How well do first-principles methods describe coldwellite (Pd3Ag2S)?

Density. Calculations give 9.75 g/cm³ with r2SCAN. Measurements give 9.9 g/cm³ (coldwellite, calculated from X-ray cell).

Lattice constant a. Calculations give 7.287 Å with r2SCAN. Experiment gives 7.247 Å (coldwellite, cubic) and 7.229 Å (single crystal, 293 K, single-crystal X-ray diffraction).

Debye temperature. Calculations give 236.6 K with PET-OMAD-S (machine-learned potential) and 207 K with r2SCAN. Experiment gives 230 K (single crystal, calorimetric, T^3 term of low-temperature heat capacity in 1 T).